DFT results

We ran r²SCAN+SOC on a neutral lanthanum vacancy in monoclinic LaRhSb₂ [No. 12] (supercell of 32 atoms) and found that its average DOS within approximately ±0.4 eV of the Fermi level is 0.645 states/eV per atom.
We ran PBEsol+D3(BJ) on the cubic B₆Sr(110) surface [No. 221] (8.9 Å thick film) (remark: doubtful: it includes the strain energy of another functional's geometry) and found that its surface energy per unit area is 3.40 J m-2.
When neutral hydrogen at an interstitial site in tetragonal Ga₃S₄ [No. 141] (supercell of 28 atoms) is calculated with DFT-PBEsol, the average DOS within approximately ±0.4 eV of the Fermi level is 0.223 states/eV per atom.
We ran MACE-MPA-0 (machine-learned potential) on orthorhombic Ga [No. 63] and found that its volume is 19.1 Å³/atom. Experimentally, it has a volume of 18.68 Å³/atom (257 K, diffraction).
When the tetragonal Ga₆Y(101) surface [No. 125] (4.6 Å thick film) is calculated with HISS (remark: doubtful: it includes the strain energy of another functional's geometry), the surface energy per unit area is 0.97 J m-2.
We ran r²SCAN+rVV10 on tellurium substituting for magnesium in geikielite (MgO₃Ti) [No. 148] (site fraction 1/8) and found that its total magnetic moment per cell is 2 μ_B and its largest atomic spin magnetic moment is 0.329 μ_B.
We ran DFT-HSE06 on a neutral nickel-on-copper antisite (next to 4 Al and 8 Cu) in tetragonal Al₂Cu₅Ni [No. 123] (supercell of 32 atoms) and found that its average DOS within approximately ±0.4 eV of the Fermi level is 0.286 states/eV per atom.
We ran DFT-r2SCAN on the (110) surface of SrSnS2 [P21/m] (8.8 Å film) and found that its ionization potential is 3.78 eV.
When the (001) surface of TiAl2 [I41/amd] (18.1 Å film) is calculated with DFT (LDA) (remark: doubtful: it includes the strain energy of another functional's geometry), the surface energy per unit area is 1.86 J m-2.
We ran r²SCAN+SOC on the orthorhombic AgCa₂(110) surface [No. 62] (3.5 Å thick film) (remark: doubtful: it includes the strain energy of another functional's geometry) and found that its surface energy per unit area is 0.60 J m-2.
We ran r²SCAN+rVV10+SOC on the (100) surface of Ta2PtPd4 [C2/m] (13.3 Å film) and found that its average DOS within approximately ±0.2 eV of the Fermi level is 0.568 states/eV per atom.
When the hcp Ba(0001) surface (3.6 Å thick film) is calculated with DFT (LDA), the average DOS within approximately ±0.2 eV of the Fermi level is 4.005 states/eV per atom.
When monoclinic Ag₄Cu [No. 12] is calculated with DFT (LDA), the average DOS within approximately ±0.2 eV of the Fermi level is 0.267 states/eV per atom.
We ran DFT-HSE06 on cubic OTi₃Zr [No. 221] and found that its average DOS within approximately ±0.4 eV of the Fermi level is 0.527 states/eV per atom.
When the (010) surface of La2Mn2CGe2 [C2/m] (10.2 Å film) is calculated with MACE-MPA-0 (machine-learned potential), the surface energy per unit area is 1.27 J m-2.
When La6CoZn2 [P-62m] is calculated with OFR2, the average DOS within approximately ±0.4 eV of the Fermi level is 1.253 states/eV per atom.